Q: What does r2SCAN+U give for GdMnO4 [I41/amd]?
A: The shear elastic modulus is 47 GPa and the E is 125 GPa.

Task: estimate the r2SCAN+rVV10 result for CaIn2Se4 [R-3m].
Answer: shear elastic modulus 13 GPa and E 34 GPa

Q: What does DFT (r2SCAN) give for Zr2Si [I4/mcm]?
A: The shear elastic modulus is 96 GPa and the E is 232 GPa.

Q: What does DFT (r2SCAN) give for hexagonal ZrTa2AlC2 [No. 194]?
A: The shear elastic modulus is 149 GPa and the E is 360 GPa.

Q: What does r2SCAN+rVV10 give for CuInSe2 [P-4m2]?
A: The shear elastic modulus is 23 GPa and the E is 61 GPa.
In experiments on CuInSe2 (I-42d), the shear modulus is 21.81 GPa (polycrystal, 295 K, from pulse-echo speeds of sound). In experiments on CuInSe2 (chalcopyrite, I-42d), the Young's modulus is 68.8 GPa (ultrasound).

Task: estimate the DFT (r2SCAN) result for trigonal Zr6O [No. 163].
Answer: shear elastic modulus 46 GPa and E 123 GPa

Q: What does DFT (r2SCAN) give for orthorhombic HfZr2N4 [No. 62]?
A: The shear elastic modulus is 108 GPa and the E is 272 GPa.

Task: estimate the DFT (r2SCAN) result for rhombohedral CaMg4Sn2 [No. 166].
Answer: shear elastic modulus 23 GPa and E 59 GPa

Q: What does DFT (r2SCAN) give for ZnIn2SnN4 [I-42m]?
A: The shear elastic modulus is 61 GPa and the E is 159 GPa.

Q: What does DFT (r2SCAN) give for orthorhombic BaGeN2 [No. 61]?
A: The shear elastic modulus is 54 GPa and the E is 141 GPa.

Task: estimate the DFT-PBEsol result for tetragonal Ta4N5 [No. 87].
Answer: shear elastic modulus 186 GPa and E 466 GPa

Q: What does DFT (r2SCAN) give for fluorite-type PtAl2 [Fm-3m]?
A: The shear elastic modulus is 44 GPa and the E is 121 GPa.

Q: What does DFT (r2SCAN) give for hexagonal CdHf4N3 [No. 194]?
A: The shear elastic modulus is 101 GPa and the E is 257 GPa.

Q: What does DFT (r2SCAN) give for tetragonal Ag4Sn [No. 87]?
A: The shear elastic modulus is 23 GPa and the E is 63 GPa.

Task: estimate the r2SCAN+rVV10 result for cubic Tl3VSe4 [No. 217].
Answer: shear elastic modulus 9 GPa and E 24 GPa

Task: estimate the DFT (r2SCAN) result for rhombohedral Ti4O [No. 148].
Answer: shear elastic modulus 71 GPa and E 185 GPa

Task: estimate the r2SCAN+rVV10 result for orthorhombic TlCuHfSe3 [No. 62].
Answer: shear elastic modulus 22 GPa and E 55 GPa

Task: estimate the DFT (r2SCAN) result for monoclinic OsSbS [No. 14].
Answer: shear elastic modulus 108 GPa and E 265 GPa

Task: estimate the DFT (r2SCAN) result for orthorhombic LaPtGa2 [No. 63].
Answer: shear elastic modulus 36 GPa and E 96 GPa

Q: What does r2SCAN+rVV10 give for LaBiO4 [P21/c]?
A: The shear elastic modulus is 36 GPa and the E is 92 GPa.

Q: What does DFT-PBEsol give for trigonal AlGeO3 [No. 162]?
A: The shear elastic modulus is 71 GPa and the E is 181 GPa.

Task: estimate the DFT (r2SCAN) result for orthorhombic Zr3IrN [No. 63].
Answer: shear elastic modulus 83 GPa and E 215 GPa

Task: estimate the r2SCAN+rVV10 result for triclinic Ag8MnSb7S8 [No. 1].
Answer: shear elastic modulus 12 GPa and E 34 GPa

Task: estimate the DFT (r2SCAN) result for orthorhombic Li2Ag5Cd [No. 55].
Answer: shear elastic modulus 26 GPa and E 70 GPa

Q: What does DFT (r2SCAN) give for triclinic Bi4CdO8 [No. 2]?
A: The shear elastic modulus is 25 GPa and the E is 67 GPa.

Task: estimate the r2SCAN+U result for NaCaMnO4 [Pnma].
Answer: shear elastic modulus 33 GPa and E 86 GPa

Q: What does DFT (r2SCAN) give for ZrTi3In2N2 [P3m1]?
A: The shear elastic modulus is 97 GPa and the E is 239 GPa.

Task: estimate the DFT (r2SCAN) result for Hf3CoGe3 [C2/m].
Answer: shear elastic modulus 83 GPa and E 211 GPa

Task: estimate the DFT (r2SCAN) result for InAlN2 [P3m1].
Answer: shear elastic modulus 81 GPa and E 210 GPa

Q: What does DFT-PBEsol give for rhombohedral RbY3Pt8 [No. 160]?
A: The shear elastic modulus is 64 GPa and the E is 170 GPa.

Task: estimate the r2SCAN+rVV10 result for orthorhombic CsSmCdSe3 [No. 63].
Answer: shear elastic modulus 17 GPa and E 42 GPa

Q: What does DFT (r2SCAN) give for Hf6Zr3N [Cmc21]?
A: The shear elastic modulus is 66 GPa and the E is 167 GPa.